First-principles data

Within DFT (LDA), ordered Mo0.5W0.5S2 [P-6m2, hexagonal] ((0001) in-plane biaxial strain of +1%) is found to have an energy relative to the unstrained cell of 2.974 meV/atom and a mean in-plane stress, positive in tension of 2.992 GPa.
PbMgSeTe [P3m1, trigonal] (at 1.5 gigapascals) was studied in DFT-PBEsol, where its electron effective mass equals 0.39 m_e.
Within MACE-MPA-0 (machine-learned potential), Ba2LiScO4 [P4/mmm] (-1% biaxial strain in the (001) plane) is found to have a volume of 17.4 Å³/atom.
Zr2Ni [I4/mcm] (at 4.5 GPa) was studied in RPBE, where its density of states within about 0.2 eV of the Fermi level equals 0.981 states/eV per atom.
Within DFT-PBEsol, AgTiCo6C2 [P4/mmm, tetragonal] is found to have a formation energy of -0.07 eV/atom.
ordered Ta0.75Nb0.25Ir [I4/mmm, tetragonal] was studied in SevenNet-l3i5 (machine-learned potential), where its volume equals 16.2 Å³/atom.
Within DFT-PBEsol, ZrSiGe2 [Cm, monoclinic] is found to have a volume of 19.8 Å³/atom.
Al5P3As2 [I-4m2] (-2.25% biaxial strain in the (110) plane) was studied in GFN1-xTB (tight binding), where its energy relative to the unstrained cell equals 6.697 meV/atom and its mean in-plane stress, positive in tension equals -2.290 GPa.
Sc2GaN3 [P-3m1] (+2.4% biaxial strain in the (0001) plane, other dimensions held) was studied in DFT-r2SCAN, where its calculated smallest direct gap equals 2.442 eV.
Within DFT-r2SCAN, FeTlOF3 [P21, monoclinic] is found to have a calculated gap between filled and empty bands at the mesh's k-points, which can be wider than the band gap (0 if under 0.1 eV) of 0.00 eV.
ordered AlAs0.25Sb0.75 [P-43m, cubic] was studied in DFT-r2SCAN, where its lowest optical phonon at the zone centre (negative if imaginary) equals 75.64 cm⁻¹.
Within DFT-PBEsol, ScGaN2 [P4/mmm] is found to have a volume of 10.5 Å³/atom.
Within DFT-PBE, Li4CoF7 [F-43m] (+0.75% biaxial strain in the (001) plane) is found to have a volume of 12.2 Å³/atom.
YSc2Ga2N5 [R-3m, rhombohedral] was studied in PET-MAD-S 1.6 (machine-learned potential), where its lowest optical phonon at the zone centre (negative if imaginary) equals 80.28 cm⁻¹.
Tl2TeCl6 [Fm-3m] (+0.75% biaxial strain in the (001) plane) was studied in SevenNet-0 (machine-learned potential), where its energy relative to the unstrained cell equals 0.144 meV/atom and its mean in-plane stress, positive in tension equals 0.097 GPa.
Within HSE06@PBE, Ba2WO5 [Pnma, orthorhombic] is found to have a calculated band gap of 4.50 eV. Experiment gives Ba2WO5 (Pnma) a band gap of 3.9 eV (powder, UV-vis diffuse reflectance).
Li2SrTa2O7 [I4/mmm] was studied in DFT (LDA), where its volume equals 11.3 Å³/atom. Experimentally, it has a volume of 11.83 Å³/atom (diffraction).
Within rVV10, ScB2N3 [R32, rhombohedral] is found to have a volume of 11.1 Å³/atom.
ordered Cd0.5Zn0.5S [P3m1, trigonal] was studied in PBE+D3(BJ), where its shear modulus (Hill average) equals 23.25 GPa, its Young's modulus (Hill average) equals 62.74 GPa, its elastic constant C11 equals 96.97 GPa, its elastic constant C12 equals 55.62 GPa and its elastic constant C13 equals 48.86 GPa.
InAl2P3 [P3m1] was studied in DFT-PBEsol, where its bulk modulus equals 79 GPa.
Within DFT-HSE06, SnSi3 [R3m] is found to have a calculated smallest direct gap of 0.978 eV.
Within DFT-PBEsol, Ba2TiSnO6 [P4/mmm, tetragonal] ((001) in-plane biaxial strain of +3%) is found to have a volume of 13.9 Å³/atom.
Within DFT-r2SCAN, Ca2AuN [Fm-3m] (at 2.5 GPa) is found to have a volume of 18.3 Å³/atom. As measured, Ca2AuN (Cmcm) at ambient pressure has a volume of 19.89 Å³/atom (diffraction).
Within PET-OMat-S (machine-learned potential), WAg [Pm-3m, cubic] is found to have a volume of 16.6 Å³/atom.